First-principles data

| crystal | space group | system | experiment | functional | remark | result |
|---|---|---|---|---|---|---|
| Ni2In3 | #164 | under biaxial strain of -1% in the (0001) plane | - | GGA-PBE | without LO-TO splitting | highest phonon wavenumber at q = 0 (without LO–TO splitting) 197 cm⁻¹ |
| Ga5AlP2As4 | #146 | pressure: 6 GPa | - | GGA-PBEsol | - | unit-cell parameter a 6.663 angstrom; lattice parameter c 19.06 angstrom; mass density 5.011 g/cc; average nearest-neighbor distance ⟨dNN⟩ 2.343 angstrom; shortest Ga–neighbor distance in the first coordination shell 2.316 angstrom; maximum first-shell Ga–neighbour separation r_max 2.406 angstrom |
| ZrTiS3Se | P3m1 | +1% uniaxial strain along [11-20] | - | LDA | - | density of electronic states g(E) within roughly 0.2 eV on either side of the Fermi level 0.199 states/eV per atom |
| Ga3V3N8 | #174 | [11-20] axis strained uniaxially by -0.8% | - | MACE-MPA-0 (machine-learned potential) | - | E(ε) − E(0) 0.137 meV per atom; σ (uniaxial, tension positive) -0.417 GPa |
| NiZnInBi | #156 | under biaxial strain of +1% in the (0001) plane | - | LDA | - | volume per atom 19.5 A^3/atom |
| SrTiO3 | #160 | cell parameters taken from BaTiO3 | SrTiO3 (Pm-3m): electron mass = 1.5 mₑ (a cyclotron mass, at a low temperature, by quantum oscillations, on electron-doped single crystals) | BLYP | - | electron effective mass 1.97 m₀ |
| PbTiO3 | #160 | - | - | GW (G0W0 from PBE) | - | theoretical direct band gap 3.965 eV |
| Sr2SnNbO6 | #123 | - | - | SevenNet-0 (machine-learned potential) | - | Voigt–Reuss–Hill shear modulus 69.87 GPa; polycrystalline Young's modulus (Hill) 179.8 GPa; elastic modulus C11 275.4 GPa; elastic modulus C12 65.06 GPa; elastic modulus C13 76.53 GPa; elastic modulus C33 276.3 GPa |
| SiO2 | #33 | [001] axis strained uniaxially by -2.25% | unstrained SiO2 (P3221): volume = 12.56 Å³/atom (diffraction) | non-SCC DFTB (tight binding) | - | volume per atom 13.6 A^3/atom |
| Ge2GaSbTe5 | #160 | - | - | LDA | - | density of electronic states g(E) within roughly 0.2 eV on either side of the Fermi level 0.333 states/eV per atom |
| NiAs-type MnSe | - | - | MnSe (P63mc): volume = 24.70 Å³/atom (diffraction) | SevenNet-l3i5 (machine-learned potential) | - | volume per atom 19.2 A^3/atom |
| Te3MoO12 | #123 | - | - | TPSS | doubtful: it includes the strain energy of another functional's geometry | heat of formation -0.97 eV/atom |
| InN | #187 | - | InN (P63mc): volume = 15.39 Å³/atom (diffraction) | GGA-PBEsol | - | volume per atom 13.0 A^3/atom |
| diopside (CaMgSi2O6) | #15 | under biaxial strain of +2% in the (001) plane | - | LDA | - | hole conductivity effective mass (directional harmonic mean) 1.824 m₀; E(ε) − E(0) 5.894 meV per atom; average in-plane stress (σxx + σyy)/2 (tensile > 0) 4.534 GPa |
| ordered Y3Sc0.5Al0.5N4 | #12 | - | - | mBJ | doubtful | electron effective mass 0.32 m₀ |
| CdAs | #194 | - | - | GGA-PBE | - | volume per atom 23.3 A^3/atom |
| NaSn2 | Fd-3m | - | - | SevenNet-0 (machine-learned potential) | - | min. optical phonon freq. at Γ (imag. as negative) -53.82 cm⁻¹ |
| Ga2PBi | #160 | -3% strain along [0001], no Poisson relaxation | - | PBE+D3 | - | density of electronic states g(E) within roughly 0.2 eV on either side of the Fermi level 0.136 states/eV per atom |
| In2AlN2As | #6 | - | - | PET-OMat-S (machine-learned potential) | - | heat of formation -0.12 eV/atom |
| ordered Ba0.5Sr0.5MnO3 | #123 | - | - | MACE-MPA-0 (machine-learned potential) | not the ground state; without LO-TO splitting | highest phonon wavenumber at q = 0 (without LO–TO splitting) 381 cm⁻¹ |
| hcp Au | P63/mmc | +0.8% biaxial strain in the (11-20) plane | - | GGA-PBE | - | lattice strain perpendicular to the (11-20) planes -1.737 % |
| ScRuB | #189 | - | - | r²SCAN | - | density of electronic states g(E) within roughly 0.2 eV on either side of the Fermi level 0.734 states/eV per atom |
| BaSrHfTiO6 | P4/nmm | -2.25% biaxial strain in the (001) plane | - | GGA-PBEsol | - | volume per atom 12.8 A^3/atom |
| hcp Cd | - | - | - | GGA-PBE | - | min. optical phonon freq. at Γ (imag. as negative) 31.46 cm⁻¹ |
| Mo2Fe2N | #123 | - | - | GGA-PBEsol | - | volume per atom 11.3 A^3/atom |
| Mg2ZnO3 | P-3m1 | -0.5% uniaxial strain along [0001] | - | r²SCAN | - | volume per atom 9.4 A^3/atom |
| Ta2O5 | #65 | +3% strain along [001], no Poisson relaxation | - | MACE-MPA-0 (machine-learned potential) | - | E(ε) − E(0) 23.26 meV per atom; σ (uniaxial, tension positive) 16.73 GPa |
| trigonal Se | - | - | smallest direct gap = 1.95 eV (at an unstated temperature) | HSE06@PBE | - | theoretical direct band gap 1.710 eV |
| ordered Hf0.8Zr0.2N | #139 | - | - | LDA | - | heat of formation -2.19 eV/atom |
| BiGe2SbS5 | - | sheet, +2.25% biaxial strain in its plane | - | GGA-PBE | - | theoretical energy gap 0.49 eV |
| PbZrO3 | Amm2 | +0.75% uniaxial strain along [010] | - | GGA-PBEsol | - | maximum first-shell Pb–neighbour separation r_max 2.644 angstrom; average transverse strain -0.252 % |
| Hf2ZrS3Se3 | - | sheet, +0.5% uniaxial strain along a shortest lattice vector | - | GGA-PBE | - | ionization energy 5.72 eV |